Computed values

crystal  space group  system  method  remark  result  experiment
B₂NAs  -  two-dimensional crystal  SevenNet-0 (machine-learned potential)  without LO-TO splitting  top zone-centre optical mode 1105 1/cm  -
tetragonal Sr₂RhCoSi₂  P4̄m2, no. 115  -  revTPSS  -  DOS within ~0.2 eV of EF 0.511 states/eV per atom  -
rhombohedral Ba₂AuN  R3m, no. 160  -  MS-B86bl  -  mean atomic volume 29 Å³ per atom  -
tetragonal NbSiSe  P4/nmm, no. 129  (001) plane strained biaxially by -0.8%  HSE06+D3(BJ)  -  calculated VBM–CBM gap 0.0 eV  -
tetragonal Ti₃Co₅Al₂  P4/mmm, no. 123  -  AM05  doubtful: it includes the strain energy of another functional's geometry  formation energy per atom -0.5 eV atom⁻¹  -
orthorhombic HfTi₂Pd₄Sb₄  Ama2, no. 40  -  PET-OMat-S (machine-learned potential)  without LO-TO splitting  top zone-centre optical mode 238 1/cm  -
cubic TiCo₄Pt  F4̄3m, no. 216  ε_biax = -1.5% in the (111) plane, all other strains zero  PBEsol  -  DOS within ~0.2 eV of EF 1.526 states/eV per atom; spin polarization ratio near the Fermi energy -66.17 %; maximum site-projected spin moment 1.377 μ_B; magnetocrystalline anisotropy energy (MAE, easy axis positive) 0.053 meV per atom; magnetocrystalline anisotropy energy density (positive for an easy axis) 0.740 MJ/m³; orbital contribution to the magnetic moment of the most magnetic element 0.048 μ_B  -
triclinic C₇H₅NO₅  P1̄, no. 2  ε_biax = +1.6% in the (100) plane, all other strains zero  DD-r2SCANH  -  calculated Eg^dir 5.282 eV  -
orthorhombic tridymite (silicon dioxide)  C222₁, no. 20  (010) plane strained biaxially by +0.8%  HSE06  -  calculated VBM–CBM gap 7.3 eV  unstrained SiO2 (amorphous): band gap 8.9 eV (approximate)
tetragonal MnPtCu₂  P4/mmm, no. 123  at 7.5 GPa  vdW-DF  -  mean atomic volume 14 Å³ per atom  -
triclinic C₅₂H₆₂Si₂  P1̄, no. 2  at 3 GPa  rVV10  doubtful: the cell isn't fully relaxed  frequency of the lowest Γ-point optical mode (negative values denote imaginary frequencies) 26.18 1/cm  -
tetragonal Cu₃S₂Se  P4̄m2, no. 115  -  PBEsol  -  formation energy per atom -0.2 eV atom⁻¹  -
wurtzite boron phosphide  -  -  rSCAN  -  mean atomic volume 12 Å³ per atom  BP (F-43m): volume 11.77 Å³/atom (diffraction)
monoclinic ordered Ga₀.₅Al₀.₅P  C2/m, no. 12  -  PET-OMAD-S+D3(BJ) (machine-learned potential)  -  ΘD (elastic) 421.2 K  -
tetragonal GdPt₃Ge  P4mm, no. 99  in the unit cell of ScPt₃Ge  PBEsol  -  mean distance to the closest neighbouring atom 2.503 Å; avg. NN distance at the Gd site (8 neighbors) 2.997 Å  -
monoclinic Fe₂Co₂Pd₅Au₃  Cm, no. 8  -  EAM (force field)  -  K0 185 GPa  -
tetragonal AlSr₂NbO₆  P4/mmm, no. 123  -  r2SCAN  doubtful  hole effective mass (harmonic mean over directions) 1.374 mₑ  -
orthorhombic W₂Co₃PtNi₂  Pmm2, no. 25  -  HSE12s  -  DOS within ~0.2 eV of EF 0.409 states/eV per atom  -
BaPdLiGa  R3m  -  optPBE-vdW  -  formation energy per atom -0.5 eV atom⁻¹  -
orthorhombic indium(III) antimonide  Cmcm, no. 63  -  r2SCAN  -  reflectivity at 589 nm 68.30 %; n(589 nm) 3.621; imaginary part of the refractive index at 589 nm 4.933; n(193 nm) 0.776; imaginary part of the refractive index at 193 nm 2.122  InSb (F-43m): refractive index 4.2 (at 1060 nm, 298 K)
ScTi3Bi2P2  P3m1  P3m1 order with 26% unlike pairs  PBEsol  -  calculated VBM–CBM gap 0.0 eV  -
orthorhombic Fe₅Co₅PtNi  Imm2, no. 44  (001) plane strained biaxially by +1%  MACE-MPA-0 (machine-learned potential)  -  mean atomic volume 12 Å³ per atom  -
SnZrS₂Se₂  -  two-dimensional crystal  PBEsol  -  mean distance to the closest neighbouring atom 2.608 Å; separation of the outermost nuclei along the surface normal 3.289 Å; lattice constant a 3.659 Å; b lattice parameter 6.498 Å; avg. NN distance at the Zr site (6 neighbors) 2.643 Å  -
FrCrS2  R-3m  spins up-up-down-down  HSE06  -  total magnetic moment per atom 0.0 μB/atom  -
trigonal Mg₆SSeTe₄  P3m1, no. 156  [0001], [112̄0] shear strain component = +2.25%  HSE06  -  calculated Eg^dir 2.649 eV; hole effective mass (harmonic mean over directions) 0.574 mₑ; strain energy 0.601 meV per atom; τ_shear 0.280 GPa  -
orthorhombic SnPbGe₄Si₁₀  Amm2, no. 38  (010) plane strained biaxially by +0.75%  PBEsol  -  strain energy 1.265 meV per atom; mean in-plane stress σ∥ (positive = tensile) 1.259 GPa  -
monoclinic nickel thiophosphate  C2/m, no. 12  +3% strain along the [100] axis, no transverse cell relaxation  r2SCAN+rVV10  -  calculated Eg^dir 1.590 eV  unstrained NiPS3 (monoclinic layered, C2/m): band gap 1.8 eV (single crystal, spectroscopic ellipsometry)
orthorhombic barium disilicide  -  (100) plane strained biaxially by +2.4%  evGW@r2SCAN  -  calculated Eg^dir 1.615 eV  BaSi2 (Pnma): smallest direct gap 1.39 eV (film, 500 nm, 295 K, direct absorption edge from photocurrent spectrum)
monoclinic HgAsP  C2, no. 5  -  LDA  -  DOS within ~0.2 eV of EF 0.312 states/eV per atom  -
PdCoO₂ delafossite  -  -2% uniaxial strain parallel to [0001]  PBEsol+U  -  DOS within ~0.2 eV of EF 0.113 states/eV per atom; strain energy 6.695 meV per atom; uniaxial tensile stress (negative in compression) -10.68 GPa  -
monoclinic Cu₂CdGeSe₂Te₂  C2, no. 5  (010) plane strained biaxially by -0.8%  HSE06  -  calculated VBM–CBM gap 0.8 eV  -
monoclinic La₄TaAs₂Te  P2/m, no. 10  -  PBEsol  -  DOS within ~0.2 eV of EF 1.127 states/eV per atom; Voigt–Reuss–Hill shear modulus 24.92 GPa; Hill-averaged Young's modulus 66.11 GPa; Poisson's ratio (Voigt–Reuss–Hill average) 0.326; aggregate compressional wave velocity VP 3.673 km/s; shear sound speed (polycrystalline) 1.865 km/s  -